Calculated properties

formula & symmetry & observed & method & remark & result \\
\hline
RuSbAs & No. 14 & - & HSE06 & - & theoretical direct gap E$_g$^dir 1.11 eV; theoretical electronic band gap E$_g$ with SOC included 0.75 eV; theoretical smallest same-k valence-to-conduction gap with SOC 1.12 eV \\
Na$_2$MgGeS$_4$ & No. 82 & - & HSE06 & - & theoretical direct gap E$_g$^dir 3.99 eV; theoretical electronic band gap E$_g$ with SOC included 3.98 eV \\
AlRhO$_3$ & No. 194 & - & HSE06 & - & theoretical direct gap E$_g$^dir 3.85 eV; theoretical electronic band gap E$_g$ with SOC included 3.84 eV \\
CdIn$_6$Cl$_8$ & No. 148 & - & HSE06 & - & theoretical direct gap E$_g$^dir 3.21 eV; theoretical electronic band gap E$_g$ with SOC included 3.16 eV \\
YHAt$_2$ & No. 194 & - & HSE06 & - & theoretical direct gap E$_g$^dir 3.45 eV; theoretical electronic band gap E$_g$ with SOC included 2.37 eV; theoretical smallest same-k valence-to-conduction gap with SOC 2.64 eV \\
C$_{18}$H$_8$Cl$_4$O$_2$ & No. 15 & - & HSE06 & - & theoretical direct gap E$_g$^dir 3.91 eV; theoretical electronic band gap E$_g$ with SOC included 3.71 eV \\
cubic Cs$_3$Sb & - & band gap = 1.6 eV (DO3); Cs3Sb (alloy, Fd-3m): band gap = 1.6 eV (300 K) & GW (G₀W₀@r2SCAN) & - & theoretical direct gap E$_g$^dir 2.16 eV; quasiparticle weight at the valence band maximum 0.74; Z$_{CBM}$ 0.78; theoretical electronic band gap E$_g$ with SOC included 1.77 eV; theoretical smallest same-k valence-to-conduction gap with SOC 2.05 eV \\
C$_8$H$_{22}$N$_2$O$_7$ & No. 4 & - & HSE06 & - & theoretical direct gap E$_g$^dir 6.49 eV; theoretical electronic band gap E$_g$ with SOC included 6.49 eV \\
Pb$_2$MnBr$_6$ & No. 12 & - & HSE06 & - & theoretical direct gap E$_g$^dir 3.74 eV; theoretical electronic band gap E$_g$ with SOC included 3.14 eV \\
NaBa$_3$TaO$_6$ & No. 167 & - & HSE06 & - & theoretical direct gap E$_g$^dir 4.93 eV; theoretical electronic band gap E$_g$ with SOC included 4.93 eV; theoretical smallest same-k valence-to-conduction gap with SOC 4.93 eV \\
La$_2$CuPtO$_6$ & No. 14 & - & HSE06 & - & theoretical direct gap E$_g$^dir 2.21 eV \\
HgGa4Sb4Te & R3m & - & HSE06 & - & theoretical direct gap E$_g$^dir 0.57 eV; theoretical electronic band gap E$_g$ with SOC included 0.30 eV; theoretical smallest same-k valence-to-conduction gap with SOC 0.30 eV \\
GaVO$_3$ & No. 11 & - & HSE06 & - & theoretical direct gap E$_g$^dir 3.43 eV \\
ThTa$_2$O$_7$ & No. 12 & - & GW (G₀W₀@r2SCAN) & - & theoretical direct gap E$_g$^dir 4.59 eV; quasiparticle weight at the valence band maximum 0.77; Z$_{CBM}$ 0.81; theoretical electronic band gap E$_g$ with SOC included 4.57 eV; theoretical smallest same-k valence-to-conduction gap with SOC 4.57 eV \\
Rb$_2$PrUS$_4$ & No. 10 & - & HSE06 & 4f levels left out & theoretical direct gap E$_g$^dir 0.71 eV \\
Ag$_2$HgSiTeS$_3$ & No. 8 & - & HSE06 & - & theoretical direct gap E$_g$^dir 1.32 eV; theoretical electronic band gap E$_g$ with SOC included 1.09 eV; theoretical smallest same-k valence-to-conduction gap with SOC 1.29 eV \\